[r²SCAN] Ga2Co4Mn2C (I4/mmm) (remark: doubtful: it relaxed to a cell whose proportions differ from the given one's by over 8%): bulk modulus = 199 GPa
[GGA-PBEsol] AgInZrTe3 (P21/m): bulk modulus = 33 GPa
[LDA] InK3Br4 (I4/mmm): bulk modulus = 24 GPa
[r²SCAN] chalcopyrite-type zinc silicon diphosphide: bulk modulus = 95 GPa; vs experimental value: bulk modulus 97.5 GPa (powder)